monoclinic Gd$_{2}$ZnTiO$_{6}$(0 1 0) surface in P2$_{1}$/c by HSE06, as a correction to r²SCAN+U+rVV10 -> ionisation potential at the HSE06 level 7.29 eV, EA (HSE06, most stable surface) 2.50 eV
B4 magnesium sulfide by DFT-r2SCAN -> incompressibility 60 GPa; vs experiment: MgS (Fm-3m): bulk modulus = 78.9 GPa (powder, high-pressure equation of state)
monoclinic SbB$_{15}$Se$_{16}$ in Cm by r²SCAN+D4 -> magnetic moment per atom 0.00 Bohr magnetons per atom
spinel zinc indate in Fd$\bar{3}$m by DFT-r2SCAN -> enthalpy of formation -1.76 eV atom⁻¹
BaZnIn in C2/m by r²SCAN+rVV10 -> magnetic moment per atom 0.00 Bohr magnetons per atom
CrAl7 in Fm-3m by DFT-r2SCAN -> signed spin polarisation of the current (majority +, minority −) -3 %, ω$_{p}$,min over all directions 6.49 eV, ω$_{p}$ (maximum over directions) 6.49 eV, ρλ 10.3 10⁻¹⁶ Ω m², ρλ along the best axis 10.3 10⁻¹⁶ Ω m², highest ρλ among the transport axes 10.3 10⁻¹⁶ Ω m²
triclinic BaV$_{8}$O$_{21}$(0 1 1) surface in P$\bar{1}$ by DFT-r2SCAN -> IP 7.37 eV
CuAl2-type Ta$_{2}$Ni(2 1 1) surface, no spin by DFT-r2SCAN -> surface formation energy 2.78 J m⁻²